* SrCu2GeSe4 (space group No. 23): HSE06 computed smallest valence-to-conduction band separation at the same k-point 0.76 eV, computed electronic band gap E_g with SOC included 0.77 eV, computed min. direct gap (incl. SOC) 0.77 eV
* Li3Nb2VO6 (space group No. 12): HSE06 computed smallest valence-to-conduction band separation at the same k-point 1.26 eV
* PtC6N4H12Cl2 (space group No. 2): HSE06 computed smallest valence-to-conduction band separation at the same k-point 4.45 eV, computed electronic band gap E_g with SOC included 4.29 eV, computed min. direct gap (incl. SOC) 4.37 eV
* TlReF6 (space group No. 12): HSE06 computed smallest valence-to-conduction band separation at the same k-point 1.90 eV
* LaYI5 (space group No. 11): r²SCAN+rVV10 computed smallest valence-to-conduction band separation at the same k-point 0.56 eV, computed electronic band gap E_g with SOC included 0.40 eV
* GdBiO2Br2 (space group No. 99): HSE06 computed smallest valence-to-conduction band separation at the same k-point 3.69 eV, computed electronic band gap E_g with SOC included 2.90 eV
* Dy2ReO5 (space group No. 87): HSE06 (remark: 4f levels left out) computed smallest valence-to-conduction band separation at the same k-point 2.01 eV, computed electronic band gap E_g with SOC included 1.83 eV, computed min. direct gap (incl. SOC) 1.88 eV
* AgCd2GaSe4 (space group No. 121): HSE06 computed smallest valence-to-conduction band separation at the same k-point 1.44 eV, computed electronic band gap E_g with SOC included 1.38 eV [expt.: AgCd2GaSe4 (Pmn21): band gap = 1.7 eV (293 K, optical absorption edge)]
* Ag3VO4 (space group No. 31): HSE06 computed smallest valence-to-conduction band separation at the same k-point 2.14 eV, computed electronic band gap E_g with SOC included 2.07 eV
* Pb5Zr3Ti2O15 (space group R3m): HSE06 computed smallest valence-to-conduction band separation at the same k-point 3.88 eV, computed electronic band gap E_g with SOC included 3.67 eV, computed min. direct gap (incl. SOC) 3.67 eV
* CeCd(AsO4)2 (space group No. 119): HSE06 computed smallest valence-to-conduction band separation at the same k-point 3.36 eV, computed electronic band gap E_g with SOC included 3.22 eV, computed min. direct gap (incl. SOC) 3.23 eV
* PdPtS2 (space group No. 53): r2SCAN computed smallest valence-to-conduction band separation at the same k-point 0.24 eV, computed electronic band gap E_g with SOC included 0.20 eV
* C19H17NO3 (space group No. 2): HSE06 computed smallest valence-to-conduction band separation at the same k-point 2.80 eV, computed electronic band gap E_g with SOC included 2.78 eV
* BiHgO2Cl (space group P21/m): HSE06 computed smallest valence-to-conduction band separation at the same k-point 3.26 eV, computed electronic band gap E_g with SOC included 3.06 eV, computed min. direct gap (incl. SOC) 3.22 eV
* Y2Mg3UN6 (space group No. 12): r2SCAN computed smallest valence-to-conduction band separation at the same k-point 1.53 eV, computed electronic band gap E_g with SOC included 1.32 eV
* CsAgPuSe3 (space group No. 63): HSE06 computed smallest valence-to-conduction band separation at the same k-point 1.18 eV
* SrY2S4 (space group Cmcm): HSE06 computed smallest valence-to-conduction band separation at the same k-point 2.57 eV, computed electronic band gap E_g with SOC included 2.23 eV [expt.: SrY2S4 (orthorhombic, Pnma): band gap = 3.1 eV]
* C28H38Br2Cu2N2P2PtS2 (space group No. 2): HSE06 computed smallest valence-to-conduction band separation at the same k-point 3.44 eV, computed electronic band gap E_g with SOC included 3.29 eV, computed min. direct gap (incl. SOC) 3.42 eV
* CsAsP2O8 (space group No. 147): HSE06 computed smallest valence-to-conduction band separation at the same k-point 5.60 eV, computed electronic band gap E_g with SOC included 5.46 eV
* Na3ZnB5O10 (space group No. 14): r2SCAN computed smallest valence-to-conduction band separation at the same k-point 5.04 eV
* CsMnTiS3 (space group No. 2): r2SCAN computed smallest valence-to-conduction band separation at the same k-point 0.40 eV
* Li4V(BO3)2 (space group No. 58): HSE06 computed smallest valence-to-conduction band separation at the same k-point 4.10 eV
* NdPm2SmN4 (space group No. 10): HSE06 (remark: 4f levels left out) computed smallest valence-to-conduction band separation at the same k-point 0.61 eV
* Cs2GaTiBr6 (space group No. 71): HSE06 computed smallest valence-to-conduction band separation at the same k-point 2.44 eV
* CsKSn2O3 (space group No. 166): HSE06 computed smallest valence-to-conduction band separation at the same k-point 1.74 eV, computed electronic band gap E_g with SOC included 1.65 eV, computed min. direct gap (incl. SOC) 1.65 eV
* PbSnF6 (space group No. 148): HSE06 computed smallest valence-to-conduction band separation at the same k-point 6.22 eV, computed electronic band gap E_g with SOC included 5.73 eV, computed min. direct gap (incl. SOC) 5.99 eV
* LiTa3O8 (space group No. 14): GW (G0W0@r²SCAN) computed smallest valence-to-conduction band separation at the same k-point 5.71 eV, Z factor at the valence band edge 0.76, quasiparticle weight at the conduction band minimum 0.81, computed electronic band gap E_g with SOC included 5.61 eV, computed min. direct gap (incl. SOC) 5.67 eV
* Ba2SrO3 (space group No. 71): HSE06 computed smallest valence-to-conduction band separation at the same k-point 3.54 eV, computed electronic band gap E_g with SOC included 3.52 eV
* Na6CdSi2 (space group No. 12): HSE06 computed smallest valence-to-conduction band separation at the same k-point 0.36 eV, computed electronic band gap E_g with SOC included 0.16 eV, computed min. direct gap (incl. SOC) 0.36 eV
* MnSb2O4 (space group No. 135): HSE06 computed smallest valence-to-conduction band separation at the same k-point 2.75 eV, computed electronic band gap E_g with SOC included 2.71 eV [expt.: band gap = 2.65 eV (optical band gap)]
* γ-AlH3: HSE06 computed smallest valence-to-conduction band separation at the same k-point 4.55 eV, computed electronic band gap E_g with SOC included 4.39 eV [expt.: AlH3 (R-3c): optical gap = 3.72 eV (powder, UV-vis diffuse reflectance absorption edge)]
* CsMnPO3F3 (space group P21): HSE06 computed smallest valence-to-conduction band separation at the same k-point 3.89 eV